{"formula": "tetragonal Ca₄La₂As₃O₂(101)", "sg": "I4/mmm", "case": "13.3 Å thick film", "xc": "HSE12s", "E_vac − E_F [eV]": 2.30}
{"formula": "rhombohedral Sc₄Ag₂CuAl(11-20)", "sg": "R-3m", "case": "9.5 Å thick film", "xc": "DFT-r2SCAN", "computed band gap E_g [eV]": 0.00}
{"formula": "MnFeNiGa", "sg": "F-43m", "xc": "HISS", "magnetization M [Bohr magnetons per atom]": 1.82, "experimental value": "saturation moment per atom = 0.8625 μB (5 K, SQUID magnetometry)"}
{"formula": "tetragonal MgLaPdSi₂", "sg": "I-4m2", "case": "point defect As_Si, 1 of 10 replaced", "xc": "DFT-PBEsol", "substitution energy E_sub [eV]": -0.46}